{"compound": "hafnium mononitride", "space_group": "P-6m2, No. 187", "method": "r2SCAN+SOC", "density of states within about 0.2 eV of the Fermi energy [states/eV per atom]": 0.745, "mean magnitude of the group velocity on the Fermi surface [10⁵ m/s]": 3.474}
{"compound": "VCa3Se4", "space_group": "Pm-3m, No. 221", "method": "r²SCAN", "V/N [Å^3/atom]": 24}
{"compound": "ordered AlAs0.75Sb0.25", "space_group": "Amm2, No. 38", "method": "GGA-PBEsol", "remark": "doubtful", "average high-frequency dielectric constant": 10.49, "directionally averaged long-wavelength refractive index": 3.239}
{"compound": "PbSi", "space_group": "F-43m, No. 216", "method": "r²SCAN", "remark": "doubtful: it includes the strain energy of another functional's geometry", "E − E(I-4m2) [meV atom⁻¹]": -188.7}
{"compound": "Mo2TiN3", "space_group": "P-6m2, No. 187", "method": "GGA-PBE", "crystal density [g cm⁻³]": 7.825, "average nearest-neighbor distance [Å]": 2.160, "cell length a [Å]": 2.873, "c lattice constant [Å]": 16.73}
{"compound": "Pt2CoSi6", "space_group": "P-3m1, No. 164", "method": "GGA-PBE", "V/N [Å^3/atom]": 15}
{"compound": "Zn2BaAs2", "space_group": "Pnma, No. 62", "system": "+3% uniaxial deformation along [100], cell otherwise fixed", "method": "PET-OMAD-S+D3(BJ) (machine-learned potential)", "strain energy [meV atom⁻¹]": 4.397, "σ_uniaxial (tensile > 0) [GPa]": 2.156}
{"compound": "gadolinium copper oxide", "space_group": "I4/mmm, No. 139", "system": "(001) biaxial strain, ε = -1.5%", "method": "GGA-PBE", "remark": "doubtful", "density of states within about 0.2 eV of the Fermi energy [states/eV per atom]": 0.101, "near-E_F spin polarization [%]": 6.62}
{"compound": "WHfC", "space_group": "P3m1, No. 156", "method": "GGA-PBEsol", "density of states within about 0.2 eV of the Fermi energy [states/eV per atom]": 0.358, "mean magnitude of the group velocity on the Fermi surface [10⁵ m/s]": 2.246, "free-carrier plasma energy averaged over all directions [eV]": 1.586, "intraband plasma energy for polarisation parallel to the basal plane [eV]": 1.550, "ħω_p,c [eV]": 1.655, "direction-averaged ρλ [10⁻¹⁶ Ω m²]": 51.26}
{"compound": "titania", "space_group": "Fd-3m, No. 227", "method": "rev-vdW-DF2", "conduction-band effective mass [m0]": 0.95, "lab value": "TiO2 (anatase, I41/amd): electron mass = 1 m_e (smallest effective mass, slightly oxygen-deficient)"}
{"compound": "NaCrP2S7", "space_group": "C2", "system": "+1.2% biaxial strain in the (001) plane", "method": "GGA-PBE", "net spin moment [μ_B/atom]": 0.3}
{"compound": "Li2PbSn", "space_group": "P4/mmm", "system": "+3% uniaxial strain along [110], other dimensions held", "method": "MACE-MPA-0 (machine-learned potential)", "remark": "without LO-TO splitting", "highest Γ-point phonon frequency [cm^-1]": 261}
{"compound": "L12 FeNi3", "system": "-0.5% strain applied along the [001] axis", "method": "LDA", "net spin moment [μ_B/atom]": 1.1, "lab value": "unstrained FeNi3 (Pm-3m): saturation moment per atom = 1.183 μB (magnetic induction)"}
{"compound": "CaTi3O6", "space_group": "P4/mmm", "method": "GGA-PBEsol", "net spin moment [μ_B/atom]": 0.2}
{"compound": "brownmillerite barium indium oxide", "system": "+1.5% strain applied along the [001] axis", "method": "HSE", "calculated E_g (direct) [eV]": 2.126, "lab value": "Ba2In2O5 (Ima2): optical gap = 2.94 eV (at an unstated temperature, by diffuse reflectance spectroscopy, on a polycrystal)"}
{"compound": "MgZnTe2", "space_group": "P3m1", "system": "+1.5% biaxial strain in the (11-20) plane", "method": "HSE06@PBE", "calculated E_g (direct) [eV]": 2.016}
{"compound": "WTaSe4", "space_group": "P-3m1, No. 164", "system": "+1.6% uniaxial deformation along [1-100], cell otherwise fixed", "method": "PBE+D3(BJ)", "density of states within about 0.4 eV of the Fermi energy [states/eV per atom]": 0.351, "strain energy [meV atom⁻¹]": 2.743, "σ_uniaxial (tensile > 0) [GPa]": 2.716}
{"compound": "ZrSi3C2Ge2", "space_group": "R3m, No. 160", "method": "GGA-PBEsol", "remark": "doubtful", "density of states within about 0.2 eV of the Fermi energy [states/eV per atom]": 0.388}
{"compound": "Al6PAs3Sb2", "space_group": "P3m1, No. 156", "system": "at a pressure of 2 GPa", "method": "HSE06@PBE", "calculated band-gap energy [eV]": 1.1}
{"compound": "AsNbS4", "space_group": "I-4, No. 82", "method": "r2SCAN+D3(BJ)", "calculated band-gap energy [eV]": 0.4}
{"compound": "TaNi3Li2O8", "space_group": "R-3m, No. 166", "method": "PBE+U", "E_f [eV per atom]": -1.8}
{"compound": "SbPbAsO6", "space_group": "P312, No. 149", "method": "GGA-PBE", "reciprocal of the direction-averaged inverse hole effective mass [m0]": 0.668}
{"compound": "SnCo4V4Si3", "space_group": "P-43m, No. 215", "method": "r²SCAN", "V/N [Å^3/atom]": 14}
{"compound": "NiMn", "space_group": "R-3m, No. 166", "system": "cell parameters taken from RuNi", "method": "GGA-PBE", "density of states within about 0.2 eV of the Fermi energy [states/eV per atom]": 1.636, "mean magnitude of the group velocity on the Fermi surface [10⁵ m/s]": 2.345, "near-E_F spin polarization [%]": -13.98, "largest on-site spin moment [μB]": 2.739}
{"compound": "ordered W0.25Mo0.75Te2", "space_group": "Imm2, No. 44", "system": "(010) biaxial strain, ε = -0.8%", "method": "rVV10", "longest W–neighbour distance in the first coordination sphere [Å]": 2.763, "lattice strain Δd/d_0 of the (010) planes [%]": 0.473}
{"compound": "orthorhombic SiSe2", "space_group": "Ibam", "system": "+3% biaxial strain in the (100) plane", "method": "rev-vdW-DF2", "conduction-band effective mass [m0]": 0.63}
{"compound": "rock-salt scandium monosulphide", "method": "SCAN", "density of states within about 0.2 eV of the Fermi energy [states/eV per atom]": 0.520, "mean magnitude of the group velocity on the Fermi surface [10⁵ m/s]": 7.446}
{"compound": "CaCu5-type LaCo5", "space_group": "P6/mmm", "system": "+0.75% biaxial strain in the (0001) plane", "method": "GGA-PBE", "lattice strain Δd/d_0 of the (0001) planes [%]": -0.755}
{"compound": "CoNiO2", "space_group": "R-3m, No. 166", "system": "(0001) biaxial strain, ε = +2.25%", "method": "r²SCAN", "mean magnitude of the group velocity on the Fermi surface [10⁵ m/s]": 3.865, "strain energy [meV atom⁻¹]": 9.787, "average in-plane stress (σ_xx + σ_yy)/2 (tensile > 0) [GPa]": 7.414}
{"compound": "vanadium(IV) sulfide", "system": "free-standing 2D crystal, uniaxial Δa/a_0 = +0.75%, with a the shortest lattice vector", "method": "GGA-PBEsol", "density of states within about 0.2 eV of the Fermi energy [states/eV per atom]": 0.544, "near-E_F spin polarization [%]": -12.99, "largest on-site spin moment [μB]": 0.695, "strain energy [meV atom⁻¹]": 0.346, "σ_2D (uniaxial, tensile positive) [N/m]": 0.697}
{"compound": "cobalt(II) metaphosphate", "space_group": "P4_2/mnm, No. 136", "method": "GGA-PBE", "E_f [eV per atom]": -1.3}
{"compound": "MgNi2Sn", "space_group": "Fm-3m", "method": "LDA", "V/N [Å^3/atom]": 14, "lab value": "volume = 14.17 Å³/atom (diffraction)"}